DFT results

SrPtSb [P-6m2] by RPBE (remark: without dispersion, so weakly bound layers or chains may lie too far apart) => lattice parameter a 4.597 Å, unit-cell parameter c 4.659 Å; vs experiment: a = 4.504, c = 4.507 Å (ordered AlB2 type)
wz-Al0.75Sc0.25N with Zr and compensating vacancies on 6.25% and 2.08% of the cation lattice sites, respectively, (0001) growth plane, -2% biaxial strain, disorder represented by a single quasi-random Al32Sc12Zr3N48 supercell by r²SCAN (remark: not checked against measurements) => lattice parameter a 3.213 Å, c lattice parameter 5.058 Å
SrTiO3 (perovskite, 8 f.u. cell, 4 Sn in place of Ti), single SQS, zero stress, space group P1, pseudocubic axes with a ≤ b ≤ c by DFT-LDA (remark: not checked against measurements) => lattice parameter a 3.909 Å, lattice parameter b 3.941 Å, unit cell parameter c 3.942 Å, V_cell/Z 60.73 Å3, mean octahedron–anion–octahedron bond angle 163.1 deg, max. cell-angle deviation from 90° 0.3 deg
zinc blende AlN doped with 41.7% Y on the cation sites, zero stress, one Al28Y20N48 special quasirandom structure (SQS) by GGA-PBEsol (remark: not checked against measurements) => lattice parameter a 4.715 Å
180° DW on (100) in tetragonal PbTi0.750Zr0.250O3, one randomly generated configuration with 180 sites by r2SCAN+rVV10 => single-domain lattice parameter a 3.945 Å, single-domain lattice parameter c 4.180 Å
polar orthorhombic (Pca21) HfO2 with Gd on 6.25% of the cation sites and compensating vacancies on 1.56% of the O sites, (001) growth plane, -1% biaxial strain, disorder represented by a single quasi-random Hf30Gd2O63 supercell by r²SCAN (remark: not checked against measurements) => lattice parameter a 5.214 Å, lattice constant b 4.999 Å, c lattice parameter 5.125 Å
wurtzite AlN co-doped with Ga (8.33% of cation sites) and Y (8.33% of cation sites), zero stress, one Al40Ga4Y4N48 special quasirandom structure (SQS) by r2SCAN+rVV10 (remark: not checked against measurements) => lattice parameter a 3.168 Å, c lattice parameter 5.052 Å
SrTiO3 (perovskite, 8 f.u. cell, 3 Ca in place of Sr), one stress-free SQS supercell, Pm symmetry, apc ≤ bpc ≤ cpc by DFT-LDA (remark: not checked against measurements) => lattice parameter a 3.817 Å, lattice parameter b 3.829 Å, unit cell parameter c 3.833 Å, V_cell/Z 56.02 Å3
rocksalt MgO/BeO (111) superlattice, period of 5 + 1 cation planes, relaxed to zero stress, C2/m, pseudocubic frame with a ≤ b ≤ c by DFT-LDA (remark: not checked against measurements) => lattice parameter a 3.889 Å, lattice parameter b 4.231 Å, unit cell parameter c 4.264 Å, V_cell/Z 17.51 Å3, max. cell-angle deviation from 90° 2.3 deg
Hf3Cu4Si2 [P-62m] by r²SCAN => lattice parameter a 6.263 Å, unit-cell parameter c 3.959 Å
zinc blende GaN with Zn on 6.25% of the cation sites and Mo on 2.08% of the cation sites, stress-free, one quasi-random Ga44Zn3MoN48 cell by DFT-LDA (remark: not checked against measurements) => lattice parameter a 4.467 Å
CrB-type niobium monoboride [Cmcm, orthorhombic] by r²SCAN => lattice parameter a 3.2981 Å, lattice parameter b 8.745 Å, unit-cell parameter c 3.1668 Å; vs experiment: a = 3.298, b = 8.724, c = 3.166 Å (diffraction, on the paper's own axes)
(Mg, Ta)-codoped GaN in the rocksalt structure (33.3% and 16.7% of cation sites, respectively), zero stress, one Ga24Mg16Ta8N48 special quasirandom structure (SQS) by r2SCAN+rVV10 (remark: not checked against measurements) => lattice parameter a 4.299 Å
Zr-doped layered hexagonal GaN with charge-compensating cation vacancies (Zr on 6.25%, vacancies on 2.08% of cation sites), layers held flat, zero stress, one Ga44Zr3N48 special quasirandom structure (SQS) by GGA-PBEsol (remark: not checked against measurements) => lattice parameter a 3.329 Å, c lattice parameter 4.749 Å
wurtzite GaN with Gd on 33.3% of the cation sites, (0001) film at +1% biaxial strain, one quasi-random Ga32Gd16N48 cell by r²SCAN (remark: not checked against measurements) => lattice parameter a 3.447 Å, c lattice parameter 5.316 Å
polar orthorhombic (Pca21) HfO2 with Ba on 6.25% of the cation sites and compensating vacancies on 3.12% of the O sites, (001) film at 0% biaxial strain, one quasi-random Hf30Ba2O62 cell by GGA-PBEsol (remark: not checked against measurements) => lattice parameter a 5.273 Å, lattice constant b 5.016 Å, c lattice parameter 5.101 Å
Sc-substituted wurtzite GaN (16.7% cation-site substitution), (0001) growth plane, 0% biaxial strain, disorder represented by a single quasi-random Ga40Sc8N48 supercell by GGA-PBEsol (remark: not checked against measurements) => lattice parameter a 3.238 Å, c lattice parameter 5.203 Å
SrPt3Al2 [P6/mmm, hexagonal] by GGA-PBEsol (remark: the lattice has imaginary phonons at 295 K in one or more functionals) => lattice parameter a 5.6411 Å, unit-cell parameter c 3.9106 Å; vs experiment: a = 5.663, c = 3.894 Å (293 K, diffraction)
rock-salt zirconium nitride [Fm-3m, cubic] by r²SCAN => lattice parameter a 4.5859 Å; vs experiment: a = 4.577 Å (fcc)
wurtzite Al0.67Sc0.33N with Ti on 8.33% of the cation sites and C on 8.33% of the anion sites, zero stress, one Al28Sc16Ti4C4N44 special quasirandom structure (SQS) by DFT-LDA (remark: not checked against measurements) => lattice parameter a 3.296 Å, c lattice parameter 4.825 Å
rutile-type TiO2 with 1 Gd on the Ti sublattice and 1 F on the O sublattice per 8-formula-unit cell, lowest-energy arrangement identified, zero stress, space group P1, ideal rutile cell setting with a ≤ b by GGA-PBEsol (remark: not checked against measurements) => lattice parameter a 4.822 Å, lattice parameter b 4.852 Å, unit cell parameter c 2.976 Å, V_cell/Z 34.56 Å3, max. cell-angle deviation from 90° 7.0 deg
layered hexagonal GaN alloyed with Lu (8.33% of the cation sublattice), flat layers imposed, lattice-matched in plane to wurtzite (0001), biaxially strained by -3%, one SQS supercell (Ga44Lu4N48) by GGA-PBEsol (remark: not checked against measurements) => lattice parameter a 3.129 Å, c lattice parameter 5.906 Å
zinc blende Al0.75Sc0.25N with Gd on 16.7% of the cation sites, stress-free, one quasi-random Al28Sc12Gd8N48 cell by r²SCAN (remark: not checked against measurements) => lattice parameter a 4.649 Å
SrTiO3 (perovskite, 4 f.u. cell, 1 Ba in place of Sr), Pm phase under (110) epitaxial strain of 0%, referred to pseudocubic axes a ≤ b by GGA-PBEsol (remark: not checked against measurements; for one orientation of the dopants) => lattice parameter a 3.919 Å, lattice parameter b 3.919 Å, unit cell parameter c 3.918 Å, V_cell/Z 60.18 Å3, mean octahedron–anion–octahedron bond angle 174.7 deg, max. cell-angle deviation from 90° 0.1 deg